{"compound": "zinc-blende ZnS", "space_group": "F-43m", "system": "-3% biaxial strain in the (001) plane", "method": "GGA-PBEsol", "minimum optical phonon frequency ω_min at the Γ point (imaginary modes negative) [cm^-1]": 288.0, "orientation-averaged phonon thermal conductivity at 300 K [W/(m·K)]": 43.74, "lattice thermal conductivity κ_⊥ (normal to c) at 300 K [W/(m·K)]": 42.09, "lattice thermal conductivity κ_L along c at 300 K [W/(m·K)]": 47.02, "orientation-averaged phonon thermal conductivity at 300 K for isotopically pure material [W/(m·K)]": 51.46, "experiment": "ZnS (cubic, F-43m): thermal conductivity 27 W/(m K) (single crystal, undoped); unstrained ZnS (F-43m): thermal conductivity 27 W/(m K) (300 K)"}
{"compound": "zinc-blende AlP", "space_group": "F-43m", "system": "+2.4% axial strain in the [001] direction", "method": "GFN1-xTB (tight binding)", "atomic volume [Å3/atom]": 21.7}
{"compound": "zincite (ZnO)", "system": "-0.5% biaxial strain parallel to (0001)", "method": "GGA-PBEsol", "cell length a [Å]": 3.215, "c [Å]": 5.242, "mass density [g/cm³]": 5.759, "average distance from each atom to its closest neighbor [Å]": 1.966, "minimum first-shell coordination distance d_min of O [Å]": 1.966, "longest O bond length in the first coordination shell [Å]": 1.973, "experiment": "unstrained ZnO (P63mc): a = 3.252, c = 5.203 Å; unstrained ZnO (hexagonal, P63mc): density 5.66 g/cm³"}
{"compound": "cubic InP", "space_group": "F-43m", "method": "PBE+D3", "theoretical lowest direct bandgap [eV]": 0.642, "experiment": "band gap 1.35 eV (cubic (-43m))"}
{"compound": "perovskite MgCNi3", "system": "-2% biaxial strain parallel to (001)", "method": "MACE-MPA-0 (machine-learned potential)", "strain energy [meV per atom]": 10.10, "average in-plane stress (tensile positive) [GPa]": -7.492}
{"compound": "WC-type NbN", "system": "-1% axial strain in the [11-20] direction", "method": "LDA", "DOS within ~0.2 eV of E_F [states/eV per atom]": 0.121, "free-carrier plasma energy averaged over all directions [eV]": 1.827, "direction-averaged resistivity scaling figure of merit (ρ_0λ) [10⁻¹⁶ Ω m²]": 50.65, "strain energy [meV per atom]": 1.918, "uniaxial stress (tension positive) [GPa]": -5.519, "experiment": "NbN (Fm-3m): plasma energy 9.15 eV (film, Drude-Lorentz fit to a published dielectric function)"}
{"compound": "β-AgBiSe2", "method": "HSEsol", "theoretical lowest direct bandgap [eV]": 1.230}
{"compound": "tetragonal Ga2AsN", "space_group": "P-4m2", "method": "GGA-PBE", "theoretical E_gap [eV]": 0.00}
{"compound": "monoclinic BaSrMg4Sb4", "space_group": "C2/m", "method": "r²SCAN", "direction-averaged hole mass m_h (harmonic mean) [m_0]": 0.258}
{"compound": "Na3As-type Li3P", "system": "(11-20) biaxial strain, ε_∥ = +1.5%, ε_⊥ = 0", "method": "WC", "electron band mass [m_0]": 0.30}
{"compound": "monoclinic ZnOsO4", "space_group": "P2/c", "method": "GGA-PBEsol", "incompressibility [GPa]": 155}
{"compound": "trigonal Pt2Cu3", "space_group": "P-3m1", "method": "GGA-PBEsol", "remark": "without LO-TO splitting", "highest Γ-point phonon frequency [cm^-1]": 262}